CdPbSSe (space group R3m) ((0001) in-plane biaxial strain of +1.6%) was studied in DFT-HSE06, where its calculated bandgap energy equals 1.04 eV.

InGaN2 (indium gallium nitride) (space group P3m1) was studied in HSE06@PBE, where its calculated bandgap energy equals 1.15 eV. In the lab, In0.5Ga0.5N (alloy, wurtzite, P63mc) shows a band gap of 1.75 eV (film, 295 K, optical absorption).

Within GW (G₀W₀@PBEsol), LiBaAs (lithium barium arsenide) (space group P-6m2) is found to have a calculated bandgap energy of 1.05 eV.

Within HSEsol, rock-salt zinc telluride (space group Fm-3m) is found to have a calculated bandgap energy of 0.00 eV. Experimentally, ZnTe (cubic, F-43m) has a band gap of 2.28 eV (300 K, direct).

GeSi3 (space group R3m) was studied in PW91, where its calculated bandgap energy equals 0.57 eV.

Within vdW-DF-C09, KLi2AuO2 (potassium lithium gold oxide) (space group I4mm) is found to have a calculated bandgap energy of 2.70 eV.

wurtzite zinc(II) selenide ((0001) in-plane biaxial strain of -3%) was studied in PBE0@PBE, where its calculated bandgap energy equals 2.94 eV. As measured, unstrained ZnSe (wurtzite, P63mc) has a band gap of 2.8 eV (300 K, direct).

BAlNP (space group Pmc21) was studied in r2SCAN+D3(BJ), where its calculated bandgap energy equals 0.98 eV.

SnGeSi2O8 (space group C2) ((001) in-plane biaxial strain of +3.6%) was studied in HSE06@PBE, where its calculated bandgap energy equals 5.29 eV.

Within DFT (LDA), MnCo6 (space group Cmcm) (remark: doubtful) is found to have a calculated bandgap energy of 0.00 eV.

Within DFT-PBE, TaVO5 (tantalum vanadium oxide) (space group P2_1/m) (fixed TaNbO5 cell) is found to have a calculated bandgap energy of 1.14 eV.

Within HSEsol, Pb2SSe (space group P4/mmm) (pressurized to 1 GPa) is found to have a calculated bandgap energy of 0.62 eV. When PbS0.5Se0.5 (alloy, Fm-3m) at ambient pressure is measured, the band gap is 0.33 eV (300 K).

R8 Si (space group R-3) (at 2.5 GPa) was studied in RPBE, where its calculated bandgap energy equals 0.00 eV. As measured, Si (Fd-3m) at ambient pressure has a band gap of 1.1 eV (bulk).

Within PBE0@PBE, Pb2ZrSnO6 (lead zirconium tin oxide) (space group P4mm) ((100) in-plane biaxial strain of -2.25%) is found to have a calculated bandgap energy of 4.24 eV.

MgCdC12 (magnesium cadmium carbide) (space group P6/mmm) was studied in DFT-PBEsol, where its calculated bandgap energy equals 0.00 eV.

Within GW (G₀W₀@LDA), InScN2 (indium scandium nitride) (space group P3m1) (pressurized to 6 GPa) is found to have a calculated bandgap energy of 2.38 eV.

Bi2O2Se (space group I4/mmm) was studied in WC, where its calculated bandgap energy equals 0.45 eV.

NaMgP (space group P63mc) (+2.25% biaxial strain in the (0001) plane) was studied in DFT-r2SCAN, where its calculated bandgap energy equals 1.47 eV.

Within DFT-HSE06, marshite (cuprous iodide) is found to have a calculated bandgap energy of 2.83 eV. Experimentally, it has a band gap of 2.95 eV.

Within HSE06@PBE, Mg3ZnO4 (magnesium zinc oxide) (space group Pm-3m) is found to have a calculated bandgap energy of 4.21 eV.

CdZnS2 (space group P-4m2) (at 1.5 GPa) was studied in DFT-PBE, where its calculated bandgap energy equals 1.56 eV.

Pb4SiC3 (space group P3m1) was studied in DFT-PBEsol, where its calculated bandgap energy equals 0.00 eV.

stannic oxide (space group P4_2/nmc) (fixed ZrO2 cell) was studied in DFT-HSE06, where its calculated bandgap energy equals 2.18 eV. As measured, SnO2 (phase not stated) has a band gap of 3.5 eV (approximate value, undoped n-type).

GeSiO4 (space group C222_1) (+1% axial strain in the [001] direction) was studied in PBEsol+D3(BJ), where its calculated bandgap energy equals 4.21 eV.